Simulation summary

| formula | symmetry | case | method | mean atomic volume [Å^3/atom] | measured |
|---|---|---|---|---|---|
| ordered Cd0.5Zn0.5S | P3m1, #156 | - | PET-OMat-S (machine-learned potential) | 23.1 | - |
| ScGaN2 | P3m1 | - | PET-OMAD-S (machine-learned potential) | 10.3 | - |
| titanium vanadium oxide (TiVO4) | I-4m2, #119 | - | DFT (LDA) | 10.6 | - |
| indium nitride (InN) | P63/mmc, #194 | - | DFT (PBE) | 13.5 | InN (P63mc): volume = 15.39 Å³/atom (diffraction) |
| B1 SiC | - | - | DFT (PBEsol) | 8.2 | SiC (R3m): volume = 10.35 Å³/atom (diffraction) |
| CuGaOTe | P3m1, #156 | - | DFT (PBE) | 19.6 | - |
| Sc-Mn-Al compound Sc4Mn7Al | P-3m1, #164 | - | DFT (PBEsol) | 13.8 | - |
| KNO2 | Imm2 | - | MACE-MPA-0+D3(BJ) (machine-learned potential) | 18.8 | KNO2 (Cm): volume = 18.41 Å³/atom (diffraction) |
| strontium bismuth niobium oxide (Sr2BiNbO6) | Pmm2, #25 | - | SevenNet-0 (machine-learned potential) | 17.6 | - |
| Zr3Ge3N8 | R3, #146 | (0001) in-plane biaxial strain of -2% | DFT (r2SCAN) | 12.4 | - |
| Zn4SSe2Te | P3m1, #156 | (0001) in-plane biaxial strain of +0.8% | PET-OMat-S (machine-learned potential) | 24.5 | - |
| ordered Cd0.75Zn0.25Se | Cm, #8 | - | MACE-MPA-0 (machine-learned potential) | 28.5 | - |